As6Ca4O19 (I23) was studied in HSEsol, where its calculated bandgap energy equals 4.55 eV.
Fe2Rh3Si (P2/m) was studied in r2SCAN, where its calculated bandgap energy equals 0.00 eV.
As2Se3 (Pnma) was studied in HSE06, where its calculated bandgap energy equals 1.28 eV. In experiments on As2Se3 (amorphous), the optical gap is 1.7 eV (optical absorption edge).
Sc3AsSe6 (P-1) was studied in r2SCAN+rVV10, where its calculated bandgap energy equals 1.08 eV.
Within HSE06, BaCs2I4 (C2) is found to have a calculated bandgap energy of 4.63 eV.
Within HSE06, Zr3N4 (Pnma) is found to have a calculated bandgap energy of 1.98 eV. Measurements on it find a band gap of 1.8 eV (optical absorption).
Within HSE06, CaFe2O4 (P1) is found to have a calculated bandgap energy of 3.20 eV. Experiment gives CaFe2O4 (Pnma) a band gap of 1.9 eV (p-type).
Within HSE06, KN2Sb (I-42d) is found to have a calculated bandgap energy of 2.83 eV.
BeCdSe2 (I-42d) was studied in HSE06, where its calculated bandgap energy equals 2.81 eV.
Within HSE06, Fe2O(PO4) (C2/c) is found to have a calculated bandgap energy of 0.83 eV.
Within r2SCAN0, Ca2F12Li2NdY (Pc) (remark: 4f levels left out) is found to have a calculated bandgap energy of 11.72 eV.
Within r2SCAN+U+rVV10, Bi2CoO5 (Cmc2_1) is found to have a calculated bandgap energy of 1.07 eV.
Within r2SCAN, O4TiTl4 (C2/m) is found to have a calculated bandgap energy of 1.41 eV.
Within r2SCAN, CrGeTi2 (F-43m) is found to have a calculated bandgap energy of 0.00 eV.
Be6FeMn2Nb4 (R-3m) was studied in r2SCAN, where its calculated bandgap energy equals 0.00 eV.
NiSb4Sr3Zn2 (P2_1/m) was studied in r2SCAN, where its calculated bandgap energy equals 0.00 eV.
Ta3Pt5Sb5 (C2) was studied in r2SCAN, where its calculated bandgap energy equals 0.83 eV.
Within r2SCAN, GaNbO3 (P21/c) is found to have a calculated bandgap energy of 0.38 eV.
Within r2SCAN+rVV10, Br8PmTa (P-1) (remark: 4f levels left out) is found to have a calculated bandgap energy of 2.15 eV.
Mg3O4V (Cmm2) was studied in HSE06, where its calculated bandgap energy equals 3.04 eV.
Ca6NaNi3O12 (C2) was studied in r2SCANh, where its calculated bandgap energy equals 1.94 eV.
Within r2SCAN, Mg3O4Zn (P-6m2) is found to have a calculated bandgap energy of 3.01 eV.
Within r2SCAN+rVV10, N2Si (Pa-3) is found to have a calculated bandgap energy of 5.76 eV.
Within r2SCAN, B4Cr5 (P4/m) is found to have a calculated bandgap energy of 0.00 eV.